Calculations on zinc blende cadmium(II) telluride (F$\bar{4}$3m) (+1% isotropic strain within the (001) plane) with PET-OMAD-S+D3(BJ) (machine-learned potential) yield an average volume per atom of 33 A^3/atom. When unstrained CdTe (F-43m) is measured, the volume is 34.01 Å³/atom (diffraction).